First-principles data

| formula | symmetry | case | functional | remark | result | experiment |
|---|---|---|---|---|---|---|
| SnHfSi₂O₈ | Imm2 | - | r2SCAN | - | lattice parameter along the a axis 6.345 angstrom; lattice constant b 6.409 angstrom; cell length c 5.933 angstrom; calculated density 6.627 g/cm^3; avg. NN distance rNN 1.806 angstrom; shortest Hf–neighbor distance in the first coordination shell 2.012 angstrom | - |
| FeCoO₂ (iron cobalt oxide) | P4/mmm | +1.5% equibiaxial strain in (001) | PBE | not the ground state | calculated energy band gap 0.00 eV | - |
| SnGeBi₄Te₈ | - | ultrathin sheet, uniaxial ΔL/L0 = +3% along the in-plane direction orthogonal to a shortest lattice vector | HSE06@PBE | - | calculated minimum vertical band gap 1.172 eV | - |
| SnO2 | P3121 | - | LDA | - | mean atomic volume 14.3 A^3/atom | SnO2 (P42/mnm): volume = 11.92 Å³/atom (diffraction) |
| TiIn₂Bi₂As (titanium indium bismuth arsenide) | P6̄m2 | 1 GPa | LDA | - | lattice parameter along the a axis 4.462 angstrom; cell length c 10.77 angstrom; calculated density 6.890 g/cm^3; avg. NN distance rNN 2.653 angstrom; avg. NN distance at the Ti site (3 neighbors) 2.576 angstrom | - |
| TaCuCo₂ intermetallic | P4/mmm | - | WC | doubtful: it includes the strain energy of another functional's geometry | formation energy -0.15 eV/atom | - |
| PdNi3Ge2Si2 | Pm | - | LAK | doubtful: it includes the strain energy of another functional's geometry | formation energy -0.19 eV/atom | - |
| chalcopyrite cadmium germanium arsenide | - | -0.75% equibiaxial strain in (001) | r2SCAN | doubtful: differences from other cells or methods may come from unequal k-meshes, smearings or other settings | lowest Γ-point phonon frequency excluding acoustic modes (imaginary reported as negative) 46.19 1/cm | - |
| Pb₃SnSe₄ (lead tin selenide) | P4/mmm | +0.8% uniaxial deformation along [110] | HSE06 | - | calculated energy band gap 0.39 eV | - |
| zinc-blende CdS | F-43m | - | r2SCAN+D4 | - | G_VRH 16.65 GPa; Young's modulus (Voigt–Reuss–Hill average) 45.86 GPa; elastic stiffness c11 74.18 GPa; elastic stiffness c12 56.51 GPa; elastic stiffness c44 25.40 GPa | CdS (P63mc): shear modulus = 15 GPa; CdS (hexagonal, P63mc): Young's modulus = 42 GPa (polycrystal, 293 K) |
| Pt₅NiSi₃ (platinum nickel silicide) | Amm2 | - | PBEsol | - | lattice parameter along the a axis 3.485 angstrom; lattice constant b 11.26 angstrom; cell length c 6.396 angstrom; calculated density 14.79 g/cm^3; avg. NN distance rNN 2.390 angstrom | - |
| WS2 | P63/mmc | +3% biaxial strain in the (0001) plane, other dimensions held | PBE+D3(BJ) | - | lowest Γ-point phonon frequency excluding acoustic modes (imaginary reported as negative) 25.31 1/cm; ε∞ (isotropic average) 11.86; zero-frequency electronic refractive index (directional average) 3.444 | unstrained WS2 (3R, R3m): electronic permittivity = 6.8 (along c, 77 K, derived from reflectance at 0.83 um, liquid-nitrogen temperature); unstrained WS2 (layered, uniaxial, P63/mmc): refractive index = 2.44 (at 1550 nm, along c, spectroscopic ellipsometry) |